Simulation summary

Within r2SCAN+U, Sr$_6$YFe(BO$_3$)$_6$ in R$\bar{3}$, No. 148 is found to have a shear modulus of elasticity of 48 GPa and a Young's modulus of 122 GPa.

Within r2SCAN+rVV10, Cs$_3$NaMgSe$_2$I$_2$ (105) in I$\bar{4}$m2, No. 119 is found to have a surface energy per unit area of 0.3 J/m2.

Within r²SCAN, ScCu7As in P4/nmm is found to have a formation energy from the elements of -0.3 eV/atom.

Experimentally, GeSe (Pnma) has a band gap of 1.2 eV (optical). rhombohedral GeSe in R3m was studied in r2SCAN+D4, where its calculated band gap equals 0.5 eV.

Within PBEsol, Hf$_4$CN$_3$ in P4/mmm, No. 123 is found to have a formation energy from the elements of -1.7 eV/atom.

Ag$_2$PdO$_3$ (010) in Cm, No. 8 was studied in r²SCAN, where its ionization potential (IP) equals 5.4 eV.

Cs$_3$RbAuCl$_3$ in Pm$\bar{3}$m, No. 221 (temperature: 600, bands: hse06, doping: 21) was studied in Boltzmann transport with scattering in proportion to the density of states (r2SCAN's bands fitted to HSE06's, without spin-orbit coupling), where its n-type Seebeck coefficient S (n = 10²¹ cm⁻³, T = 600 K, τ⁻¹ ∝ DOS) equals -112 μV K⁻¹ and its Seebeck coefficient at 600 K and a hole concentration of 10²¹ cm⁻³ with a scattering rate proportional to the density of states equals 3 μV K⁻¹.

AgCuHgGaS4 in I-4 was studied in r²SCAN, where its shear modulus of elasticity equals 19 GPa and its Young's modulus equals 52 GPa.

Within HISS, GaSi$_2$PO$_2$N$_4$ in P2$_1$, No. 4 is found to have a calculated HISS band gap of 7.03 eV and a calculated smallest vertical gap relative to the band gap E$_g$, both from HISS of 0.02 eV.

Within r²SCAN, Ra$_3$Sc$_2$IrO$_9$ in P$\bar{3}$m1, No. 164 (remark: the magnetic order is undecided) is found to have a magnetization M of 0.0 μ_B/atom.

Na$_6$LiSc$_{14}$As$_7$S$_{14}$ in P$\bar{3}$, No. 147 was studied in r2SCAN+rVV10, where its magnetization M equals 0.0 μ_B/atom.

PaTa$_2$B$_3$O$_{12}$ (114) in I4$_1$/amd, No. 141 was studied in r²SCAN, where its surface energy per unit area equals 0.8 J/m2.

Experiment gives As2Se3 (P21/c) a volume of 25.93 Å³/atom (diffraction). arsenic selenide in R$\bar{3}$m, No. 166 was studied in r2SCAN+D4, where its volume equals 23 A^3/atom.

LiBeN in P4/nmm, No. 129 was studied in r2SCAN+rVV10, where its formation energy from the elements equals -1.0 eV/atom.

KBaSr2Bi4O12 in P1 was studied in r²SCAN, where its calculated band gap equals 0.0 eV.

Within r²SCAN, Li$_4$Cu$_2$TaVS$_8$ in P$\bar{4}$m2, No. 115 is found to have a volume of 24 A^3/atom.

Within Boltzmann equation in r2SCAN+U, magnesium cobaltite in Fd$\bar{3}$m, No. 227 (temperature: 300) is found to have an isotropically averaged lattice contribution to the thermal conductivity at 300 K (DFT+U, r2SCAN functional) of 68.6 W m⁻¹ K⁻¹, a smallest principal value of the lattice thermal conductivity tensor at 300 K from the Boltzmann transport equation with r²SCAN+U of 68.60 W m⁻¹ K⁻¹, a κ$_{lat}$ anisotropy ratio (max/min) at 300 K from BTE calculations using r2SCAN with a Hubbard U correction of 1.00, a mean phonon Γ/ω at 300 K (r2SCAN+U BTE) of 0.38 % and a coherence fraction κ$_C$/κ$_L$ at 300 K (r2SCAN+U, BTE) of 1.60 %.

Within r²SCAN, CsV$_4$S$_8$ in C2, No. 5 is found to have a formation energy from the elements of -1.2 eV/atom.

CaRu$_2$H$_6$ in Pnma, No. 62 was studied in HSE06, where its calculated band gap equals 1.8 eV.

Ge$_4$Te$_3$Se in R3m, No. 160 was studied in r2SCAN+rVV10, where its volume equals 27 A^3/atom.

Hf2Nb2C3 in C2/m was studied in r²SCAN, where its bulk modulus B equals 218 GPa.

Within r²SCAN, AgGa$_5$S$_8$ in P$\bar{4}$2m, No. 111 is found to have a magnetization M of 0.0 μ_B/atom.

Rb$_2$LiAlF$_6$ in Fm$\bar{3}$m, No. 225 was studied in r²SCAN, where its volume equals 13 A^3/atom.

Within r²SCAN, ScTeS in P-1 is found to have a magnetization M of 0.0 μ_B/atom.

Ta$_2$W$_3$Si$_{10}$ (20$\bar{3}$) in C2/m, No. 12 was studied in r²SCAN, where its WF equals 4.3 eV.

Ca$_2$Hf$_2$OF$_{12}$ in Cm, No. 8 was studied in r2SCAN+rVV10, where its volume equals 18 A^3/atom.

Nb2CH in P-3m1 was studied in PBEsol, where its formation energy from the elements equals -0.6 eV/atom.

Within r²SCAN, Na$_4$Cl in R$\bar{3}$m, No. 166 is found to have a theoretical density of 1.28 g cm⁻³, an energy relative to competing phases of 74 meV atom⁻¹, an E$_{coh}$ per atom of 1.89 eV/atom and a DOS at the Fermi level of 0.32 per eV per atom.

Within r2SCAN+rVV10, Hf$_2$ON$_2$ in P1, No. 1 is found to have a volume of 13 A^3/atom.

Measurements on Fe2GeS4 (phase not stated) find an ordered moment of 3.98 μB (for Fe, 4.2 K, Fe I site). Within r2SCANh, iron germanium sulfide in I$\bar{4}$, No. 82 is found to have a largest atomic magnetic moment of 3.35 μB, a net magnetization of 0.00 T and a ferromagnetic stabilization energy relative to the lowest competing magnetic order of -119 meV per magnetic atom.

Within r2SCAN's bands fitted to HSE06's (with spin-orbit coupling), Cs$_2$NaSn$_3$Sb$_3$ in P3m1, No. 156 (temperature: 600, bands: hse06, carriers: electrons, doping: 19) is found to have an energy gap E$_g$ of the band structure used, at the HSE06+SOC level of 0.49 eV.

LiMgMn$_2$GeAs in Pmm2, No. 25 was studied in r²SCAN, where its bulk modulus B equals 57 GPa.